Calculated properties

L12 TiCo3 (-1.5% biaxial strain in the (110) plane) was studied in DFT-LDA, where its mean atomic volume equals 10 A^3/atom. Experiment gives unstrained TiCo3 (Pm-3m) a volume of 11.80 Å³/atom (diffraction).

Within r2SCAN meta-GGA, RbNbO3 in R3m (remark: doubtful: the cell is unstable against strain in DFT) is found to have an elastic constant C11 of 203.0 GPa, an elastic constant C12 of 64.49 GPa, an elastic constant C13 of 33.55 GPa, an elastic constant C33 of 205.1 GPa and an elastic constant C44 of 24.16 GPa.

Al3In3P2N3Sb in Pmm2 (+1% biaxial strain in the (100) plane, other dimensions held) was studied in DFT (PBEsol), where its near-Fermi-level density of states (DOS, window half-width ≈ 0.4 eV) equals 0.262 states/eV per atom, its E_strained − E_unstrained equals 2.123 meV/atom and its mean in-plane stress σ∥ (positive = tensile) equals 2.032 GPa.

Within r2SCAN meta-GGA, Ru3Ag2Co7 in P3m1 is found to have a near-Fermi-level density of states (DOS, window half-width ≈ 0.4 eV) of 0.854 states/eV per atom, a spin polarization near EF of -36.44 % and a largest local spin magnetic moment μ_spin of 2.029 μ_B.

Pd3Al in Pm-3m was studied in r2SCAN meta-GGA, where its incompressibility equals 184 GPa.

Within DFT (PBEsol), Nb4Mo3Ru in Pmmm (-1% biaxial strain in the (001) plane) is found to have a mean atomic volume of 16 A^3/atom.

HfMnIrRh in F-43m was studied in PET-OMat-S (machine-learned potential) (remark: without LO-TO splitting), where its highest-frequency Γ mode without LO–TO splitting equals 195 1/cm.

Within HSE12s, MnCdAl2 in I4/mmm (remark: not the ground state) is found to have a near-Fermi-level density of states (DOS, window half-width ≈ 0.2 eV) of 0.382 states/eV per atom, a spin polarization near EF of -20.10 % and a largest local spin magnetic moment μ_spin of 4.552 μ_B.

Within DFT (PBEsol), HfTi2C in Cmmm is found to have a power reflection coefficient at 589 nm of 52.59 %, a n(589 nm) of 2.659, an extinction coefficient k at 589 nm of 3.007, a n(193 nm) of 1.443 and an extinction coefficient k at 193 nm of 2.024.

CoPt3Fe12 in P4/mmm was studied in DFT (PBEsol) (remark: doubtful), where its near-Fermi-level density of states (DOS, window half-width ≈ 0.4 eV) equals 0.855 states/eV per atom.

Within DFT (PBEsol), La3TiSb5 in P63/mcm (remark: doubtful) is found to have a near-Fermi-level density of states (DOS, window half-width ≈ 0.4 eV) of 0.455 states/eV per atom.

NbW2MoSe8 in P3m1 was studied in optB86b-vdW, where its mean atomic volume equals 21 A^3/atom.

corundum-type Mg4Ta2O9 (+1.5% biaxial strain in the (0001) plane) was studied in HSE06+BSE, where its Eb (lowest direct exciton) equals 0.989 eV, its optical gap (lowest bright exciton) equals 5.016 eV and its n at 589 nm including e–h interaction equals 1.998.

Zr2Ti2Ge3 in C2/m was studied in DFT (PBEsol), where its near-Fermi-level density of states (DOS, window half-width ≈ 0.2 eV) equals 0.626 states/eV per atom.

Within r2SCAN meta-GGA, Pd3Au2Ga2 in C2/m (-1% uniaxial strain along [001]) is found to have a unit-cell edge length c of 7.287 angstrom.

GaBr2I in C2/m was studied in PET-OMat-S+D3(BJ) (machine-learned potential), where its mean atomic volume equals 37 A^3/atom.

Mn2CoAl2B2 in Cmmm was studied in DFT (PBEsol), where its magnetization M equals 0.1 μ_B/atom.

chalcopyrite ZnSnAs2 in I-42d (+2.4% uniaxial strain along [110]) was studied in HSE06 hybrid DFT, where its cell length a equals 5.951 angstrom, its unit-cell edge length c equals 11.64 angstrom, its ρ_calc equals 5.381 g/cm^3, its mean nearest-neighbour distance equals 2.518 angstrom, its shortest Zn–X distance (X in the first shell) equals 2.486 angstrom and its d_max from Zn to its first coordination shell equals 2.507 angstrom. Measurements on unstrained ZnSnAs2 (chalcopyrite, I-42d) find a = 5.851, c = 11.704 Å (298 K) and a density of 5.53 g/cm³ (pycnometric).

AmBr2 in P21/c was studied in BLYP+U, where its magnetization M equals 2.3 μ_B/atom.

Within DFT (PBEsol), CoPt2Zn in P4mm is found to have a lowest optical-branch frequency at the BZ center (negative for an imaginary mode) of 82.93 1/cm.

Within PET-OMat-S (machine-learned potential), Ni5Bi3In4 in P3m1 is found to have a VRH shear modulus G of 15.43 GPa, a Young's modulus E in the Hill approximation of 42.89 GPa, an elastic constant C11 of 99.57 GPa, an elastic constant C12 of 69.75 GPa, an elastic constant C13 of 47.14 GPa and an elastic constant C33 of 74.41 GPa.

Within HSE06 hybrid DFT, pyrochlore-type La2Zr2O7 (+2% biaxial strain in the (001) plane, other dimensions held) is found to have a calculated band-gap energy of 5.6 eV.

Hf5RhCo4 in P4/mmm was studied in r2SCAN meta-GGA, where its cell length a equals 3.126 angstrom, its unit-cell edge length c equals 15.95 angstrom, its ρ_calc equals 13.12 g/cm^3 and its mean nearest-neighbour distance equals 2.711 angstrom.

Within HSE06 hybrid DFT, SrPbO2 in P-3m1 is found to have a ρ_calc of 7.892 g/cm^3, a mean nearest-neighbour distance of 2.568 angstrom, a cell length a of 3.566 angstrom, a unit-cell edge length c of 12.49 angstrom and a ⟨d⟩ from the Pb site to its 6 NNs of 2.606 angstrom.

Within DFT (PBEsol), M'-YTaO4 in P2/c (+2.4% shear strain between [010] and [001]) is found to have a calculated direct band gap of 4.405 eV. When unstrained YTaO4 (C2/c) is measured, the band gap is 5.0 eV (transmittance).

Within DFT-LDA, IrF4 in Fdd2 (at 2.5 GPa) (remark: doubtful: the smearing may have much effect on the result) is found to have a magnetization M of 0.2 μ_B/atom.

thiourea phase V (CH4N2S) (-1.2% uniaxial strain along [001]) was studied in HSE06+D3, where its effective mass of electrons equals 1.36 m_e.

Ni9AuSi2 in P4/mmm was studied in SevenNet-l3i5 (machine-learned potential) (remark: without LO-TO splitting), where its highest-frequency Γ mode without LO–TO splitting equals 295 1/cm.

Within DFT (PBEsol), Co2Ru4Ni6Cu3 in C2/m (-1.5% uniaxial strain along [010]) is found to have a magnetization M of 0.2 μ_B/atom.

Within HSE06 hybrid DFT, InAlPAs in P3m1 is found to have a calculated band-gap energy of 1.6 eV.

BeP2 in P21/c (+1% biaxial strain in the (010) plane) was studied in CHGNet 0.3.0 (machine-learned potential), where its E_strained − E_unstrained equals 1.241 meV/atom and its mean in-plane stress σ∥ (positive = tensile) equals 1.037 GPa.

Within HSE06 hybrid DFT, ordered Si0.2Ge0.8 in R-3m (+2% biaxial strain in the (11-20) plane, other dimensions held) is found to have a mean nearest-neighbour distance of 2.456 angstrom, a shortest Si–X distance (X in the first shell) of 2.433 angstrom and a d_max from Si to its first coordination shell of 2.455 angstrom.